According to r²SCAN+rVV10, N_O (site 2 of 3) in orthorhombic CrO3 (#40) (dopant: N, 16.7%) has a net magnetic moment of the simulation cell (spin only) of 1 Bohr magnetons and a largest atomic spin magnetic moment of 0.563 Bohr magnetons.
At the r²SCAN level, Cr3Si-type Nb3Si (remark: doubtful: the average over energy may be far from the value at the Fermi level itself, and can even change the other way) shows an electronic density of states near the Fermi level (within about 0.4 eV) of 0.995 states/eV per atom.
At the PET-OMat-S (machine-learned potential) level, MnP-type ZrTe shows a mean atomic volume of 24.7 Å^3/atom. In the lab, ZrTe (Pnma) shows a volume of 24.20 Å³/atom (293 K, diffraction).
At the PBE+D3(BJ) level, a neutral N vacancy (site 7 of 8) in Ge3Si3N8 (Pm) (28-atom cell) shows a calculated max. energy gap near EF of 0.888 eV and a calculated occupied-unoccupied gap of 0.000 eV.
According to PBEsol, neutral P_Ga (site 1 of 2) in monoclinic ordered In0.5Ga0.25Al0.25P (#8) (simulation box of 32 atoms) has an average outward relaxation of the first-neighbor shell around the defect of -0.052 Å and a maximum host-atom displacement of 0.141 Å.
According to WC, the (110) L10 CoPt surface (film thickness 9.5 Å) has a magnetization M of 1.20 μB per atom.
According to SevenNet-l3i5 (machine-learned potential), monoclinic ScInAlGaO6 (#8) has an arithmetic mean of the Voigt and Reuss shear moduli of 62.97 GPa, an E_Hill of 164.2 GPa, a highest Gamma-point phonon wavenumber of the calculated cell of 720.1 cm-1, a mixing enthalpy with respect to Cm In2AlGaO6 and Cm Sc2AlGaO6 of 6.457 meV atom⁻¹, a ν_VRH of 0.303 and a polycrystalline longitudinal sound velocity of 6.814 km s⁻¹.
According to r²SCAN, monoclinic Pd3Ni (#15) has a magnetization M of 0.50 μB per atom.